Benchmark for SnI4 (Pa-3)

Volume. Calculations give 42.44 Å³/atom with HSE06+D3. Measurements give 46.07 Å³/atom (diffraction).

Formation energy. Calculations give -0.395 eV/atom with HSE06+D3. Experiment gives -214.3 kJ/mol, or -0.4442 eV/atom (formation enthalpy, 298 K) and -215.3 kJ/mol, or -0.4463 eV/atom (formation enthalpy, 298.15 K).

Density. Calculations give 4.9 g/cm³ with HSE06+D3. Experiment gives 4.47 g/cm³ (cubic, 293 K), 4.473 g/cm³ (cubic, 273 K), 4.56 g/cm³ (293 K) and 4.46 g/cm³ (cubic, 298 K).